Simulation summary

Calculations on Cu2CdGeTe3S [Cm] (temperature: 300) with r2SCAN yield a lattice thermal conductivity along the c axis at 300 K (BTE, r2SCAN) of 3.76 W/(m K).
Calculations on half-Heusler LuNiSb [F-43m] (temperature: 300) with r2SCAN yield a lattice thermal conductivity along the c axis at 300 K (BTE, r2SCAN) of 11.21 W/(m K). Experiment gives it a thermal conductivity of 5.9 W/(m K) (polycrystal, 300 K, less the electrons' part, laser flash).